Simulation summary

- CaNaSb (P-62m): r2SCAN+rVV10 volume 28.5 Å³ per atom
- SnHPO3 (Cc): r2SCAN volume 15.0 Å³ per atom [expt.: volume 14.62 Å³/atom (295 K, diffraction)]
- AlMg2 (Fddd): r2SCAN shear modulus 16 GPa, Young's modulus 44 GPa
- AlFe3Te2 (P63/mmc): r2SCAN shear modulus 16 GPa, Young's modulus 40 GPa
- AlZnCsTe3 (P2221): HSE06+D3 energy of formation -0.75 eV per atom
- WZn2Ga (P4/mmm): r2SCAN energy of formation 0.18 eV per atom
- NiPr3Te (P21/m): r2SCAN+rVV10 energy of formation -0.76 eV per atom
- WO3 (Amm2): HSE06 calculated band gap 2.80 eV [expt.: WO3 (γ, monoclinic I): band gap 2.6 eV (298 K)]
- SrNa2TeI2 (Pmmn), (001) slab, against: InP: band alignment (HSE06, as a correction to r2SCAN+rVV10) barrier for electrons from InP by HSE06 at the most stable face 2.36 eV, barrier for holes from InP by HSE06 at the most stable face -0.45 eV, limiting barrier from InP by HSE06 -0.45 eV
- PbAsO2Cl (P212121): r2SCAN energy of formation -1.37 eV per atom
- PdZr8Mg6Sc8Ba2C11 (R-3m): r2SCAN volume 18.8 Å³ per atom
- BeGeN2 (Pbam): r2SCAN density 4.89 g/cm³, energy above competing phases 9 meV/atom, cohesive energy 5.07 eV/atom
- Mn2NbGa (Cmcm), (110) surface: r2SCAN surface energy 1.58 J/m²
- Zn2In2GaAs3Te2 (P1): r2SCAN+rVV10 volume 26.9 Å³ per atom
- Al5Re3Sm4 (C2221), (021) slab: r2SCAN surface energy 1.53 J/m²
- triiron aluminide (P4/mmm), (001) slab: r2SCAN surface energy 2.12 J/m²
- CsB4O6 (R-3c): r2SCAN density 3.14 g/cm³, energy above competing phases 79 meV/atom, cohesive energy 6.30 eV/atom
- RhMnSm2O6 (P21/c): r2SCAN energy of formation -2.68 eV per atom
- Ta4NbRe5 (I4/mmm), (102) surface: r2SCAN surface energy 3.68 J/m²
- magnesium telluride (P42/mnm): r2SCAN volume 35.2 Å³ per atom [expt.: MgTe (P63mc): volume 33.00 Å³/atom (diffraction)]
- Zn3MgO4 (Pmn21), (010) slab, slab: large: the study of adsorption in HSE06+D4 (starting from r2SCAN's structures) (remark: at this coverage) adsorption energy of H by HSE06+D4 0.32 eV
- Cu3LaAs2 (P-3m1): r2SCAN volume 17.4 Å³ per atom
- Ta16PdZn7O48 (C2/m), (100) slab: r2SCAN (remark: may be polar) surface energy 1.21 J/m²
- calcium orthogermanate (Fd-3m): r2SCAN volume 12.9 Å³ per atom [expt.: Ca2GeO4 (Pnma): volume 14.46 Å³/atom (295 K, diffraction)]
- SnYI5 (C2/m), (041) slab: r2SCAN surface energy 0.08 J/m²
- Ta4CN3 (P-6m2), (21-30) slab: r2SCAN surface energy 3.16 J/m²
- Ni3Zn18Si19P40 (P1): r2SCAN net moment 0.00 μB per atom
- NiLiN (Pmc21): r2SCAN calculated band gap 0.37 eV
- Sc2Sr3Si3O12 (Ia-3d), (211) slab: r2SCAN (remark: may be polar) surface energy 1.77 J/m²
- pyrite-type cadmium peroxide: r2SCANh calculated band gap 2.84 eV
- Hf6BaRbN9 (C2): r2SCAN energy of formation -1.72 eV per atom
- Zn5ReHf6 (Cmmm), (021) slab: PBEsol surface energy 2.12 J/m²